Calculated properties

[HSE06] orthorhombic silicon(IV) selenide (Ibam), after r2SCAN+rVV10 structural relaxation: calculated bandgap = 2.63 eV [observed: SiSe2 (phase not stated): band gap 2.4 eV]
[PBE+D3] carlinite (dithallium sulfide): unit cell dimension a = 12.322 Å, unit cell dimension c = 18.080 Å [observed: a = 12.12, c = 18.175 Å (X-ray diffraction)]
[B3LYP] La4InSbS9 (P41212) (remark: it relaxed far from the starting structure): unit cell dimension a = 10.650 Å, unit cell dimension c = 28.789 Å [observed: a = 10.273, c = 28.312 Å (293 K, diffraction)]
[r2SCAN] cubic lithium iodide: unit cell dimension a = 6.019 Å [observed: a = 6 Å (rock salt, X-ray diffraction)]
[r2SCAN] La4FeSb2S10 (Pbcm): mean atomic volume = 22.8 Å³/atom [observed: volume 22.43 Å³/atom (293 K, diffraction)]
[RPBE] terbium tetraboride (TbB4) (P4/mbm): formation energy = -0.58 eV atom⁻¹
[BEEF-vdW, with its ensemble's spread] GdIr2 (Fd-3m): formation energy = -0.78 eV atom⁻¹ [observed: formation enthalpy -210 kJ/mol (powder, direct synthesis calorimetry)]
[AFQMC] otavite (cadmium(II) carbonate), with r2SCAN cell and atomic positions (remark: in a supercell of 10 atoms, carried to the infinite crystal by the RPA): mean atomic volume = 11.3 Å³/atom [observed: volume 11.39 Å³/atom (diffraction)]